Computed values

Crystal, Symmetry, Case, Functional, Remark, Result, experiment
ScInAl2N4, P2/m, -, PBE, -, calculated widest gap near the Fermi level 1.869 eV; calculated gap between filled and empty levels 1.869 eV, -
GaAl2N3, No. 156, -, PBE, -, calculated widest gap near the Fermi level 2.993 eV; calculated gap between filled and empty levels 2.993 eV, "GaAl2N3 (alloy, P63mc): band gap = 4.87 eV (film, optical transmittance and reflectance)"
Sb2SeTe2, -, "neutral Te vacancy defect (Vac_Te) in a sheet, simulation box of 35 atoms", LAK, -, calculated widest gap near the Fermi level 0.453 eV; calculated gap between filled and empty levels 0.453 eV, -
Li2ZnCl4, I41/amd, "S substituting for Cl, 1 in 16", PBE0, doubtful, calculated widest gap near the Fermi level 3.830 eV; net spin moment of the cell 1 μB; largest spin moment on one atom 0.525 μB, -